Calculated properties

In the lab, WP (Pnma) shows a volume of 14.39 Å³/atom (diffraction). At the r²SCAN level, MnP-type WP [Pnma] shows a volume of 14.5 Å³ per atom.
At the r²SCAN level, HfFe3Co8Ga4 [R-3m] shows a largest atomic moment of 2.98 μB, a magnetisation of 1.01 T, a size of the spin polarisation at Fermi level of 28 % and a lead of parallel spins over the best other order of 12 meV per magnetic atom.
At the r²SCAN level, ZrMoO5 [C2/c] shows a volume of 16.5 Å³ per atom.
At the r²SCAN level, ordered Mg0.75Zn0.25S [P-43m, #215] shows a bulk modulus of 64 GPa.
At the r²SCAN level, VCo2Pt [R-3m, #166] shows a magnetic moment of 0.28 μB per atom.
At the r²SCAN level, a (0 0 1)-oriented surface of distrontium rhodate (Sr2RhO4) [I4/mmm, #139] shows a surface energy of 0.76 J/m².
At the r²SCAN level, Ag2CdGeTe4 [I-4, #82] shows a volume of 32.2 Å³ per atom.
At the r2SCAN+rVV10 level, Cu6I5Br [P3m1] shows a formation energy of -0.20 eV per atom.
At the r²SCAN level, the (2 1 1) Ti3Nb2Mo surface [P21/m, #11] shows a surface energy of 2.19 J/m².
In the lab, Si2ON2 (Cmc21) shows a shear modulus of 92 GPa (ceramic, hot-pressed) and a Young's modulus of 220 GPa (ceramic, hot-pressed). According to r²SCAN, sinoite (disilicon dinitride oxide) has a shear modulus of 102 GPa and a Young's modulus of 244 GPa.
According to r²SCAN, NbFe3Ni12 [P4/mmm, #123] (remark: the magnetic order is undecided) has a largest atomic moment of 3.26 μB, a magnetisation of 0.00 T, a size of the spin polarisation at Fermi level of 0.00 % and a lead of parallel spins over the best other order of -1 meV per magnetic atom.
When KPF6 (phase not stated) is measured, the bulk modulus is 15 GPa. At the r²SCAN level, potassium hexafluorophosphate (KPF6) [R-3, #148] shows a bulk modulus of 22 GPa.
At the r²SCAN level, Zn4O3S [I-42m, #121] shows a formation energy of -1.40 eV per atom.
Measurements on BeGeN2 (Pmc21) find a band gap of 4.9 eV (powder, diffuse reflectance). According to G0W0 from r2SCAN, BeGeN2 [Pna21, #33] (start: r²SCAN) has a least direct gap by G0W0 from r2SCAN of 5.49 eV and an excess of the least direct gap over the band gap by G0W0 from r2SCAN of 0.00 eV.
According to r²SCAN, the (1 0 0) half-Heusler ScAuSn surface (remark: may be polar) has a surface energy of 1.52 J/m².
According to r2SCAN+rVV10, Mn3N [P6322, #182] has a volume of 11.6 Å³ per atom.